Computed values

C15 ZrMo2 (Fd-3m, cubic) | r2SCAN meta-GGA (remark: without LO-TO splitting) | highest phonon wavenumber at q = 0 (without LO–TO splitting): 323 1/cm
Hf2NbC2N (P3m1), on the lattice of Hf2ZrC2N | DFT (PBE) | density of states within about 0.2 eV of the Fermi energy: 0.273 states/eV per atom
InAl2P2Sb (I-4m2, tetragonal) | DFT (PBEsol) (remark: without LO-TO splitting) | highest phonon wavenumber at q = 0 (without LO–TO splitting): 395 1/cm
alpha-Mg3Sb2, 1 GPa | GW (G0W0@PBE) | calculated Eg: 0.5 eV; vs expt.: Mg3Sb2 (P-3m1) at ambient pressure: band gap = 0.82 eV (0 K)
CdZnTe2 (P3m1, trigonal), lattice fixed to that of HgZnTe2 | DFT (PBEsol) | average nearest-neighbour interatomic distance: 2.684 Å | average nearest-neighbor distance at the 4-coordinate Cd site: 2.785 Å
NaInSe2 (R-3m, rhombohedral) | HSE06 hybrid DFT | calculated Eg: 1.9 eV
MgTe (Cmc21, orthorhombic) | DFT (PBE) | volume: 34 Å³ per atom; vs expt.: MgTe (P63mc): volume = 33.00 Å³/atom (diffraction)
YGaN2 (P3m1, trigonal), -3% (0001) biaxial strain | DFT (PBEsol) | out-of-plane strain ε⊥ for the (0001) orientation: 3.241 %
cubic AlAs, -1% strain applied along the [001] axis | PBE0 | calculated Eg: 2.7 eV; vs expt.: unstrained AlAs (zinc blende, F-43m): band gap = 2.2 eV (300 K)
AgBiS2 (R-3m, rhombohedral) | DFT-LDA (remark: doubtful: the gap is so narrow that the bands may be inverted) | hole eff. mass (directional harmonic avg.): 0.232 m_e
rock-salt NaBr | HSE06@PBE | calculated Eg: 5.3 eV; vs expt.: band gap = 7.5 eV (NaCl structure, approximate value)
zinc-blende BAs, +1.6% (111) biaxial strain | DFT (PBE) | calculated Eg: 1.1 eV; vs expt.: unstrained BAs (cubic, F-43m): band gap = 1.81 eV
TiWCN (P4/mmm) | DFT (PBEsol) | theoretical density: 10.91 g cm⁻³ | average nearest-neighbour interatomic distance: 2.132 Å | lattice parameter along the a axis: 3.033 Å | c: 4.264 Å | average nearest-neighbor distance at the 6-coordinate W site: 2.141 Å
Mo3Rh (P-6m2) | PET-OMat-S (machine-learned potential) | ΔEf: 0.2 eV per atom
cubic BaF2 (Fm-3m) | DFT (PBEsol) | isotropic Poisson ratio (VRH): 0.318 | vL (polycrystal): 4.385 km/s | polycrystalline shear wave velocity: 2.265 km/s | ΘD (elastic): 282.0 K; vs expt.: Poisson's ratio = 0.31 (cubic, 293 K, polycrystal average from single-crystal data), longitudinal speed of sound = 4.35 km/s (fluorite, polycrystal), transverse speed of sound = 2.284 km/s (fluorite, 298 K, Hill average, pulse superposition), Debye temperature = 282 K (from elastic constants, ultrasonic elastic constants at low temperature)
wurtzite AlN (P63mc) | LAK | electron effective mass: 0.32 m_e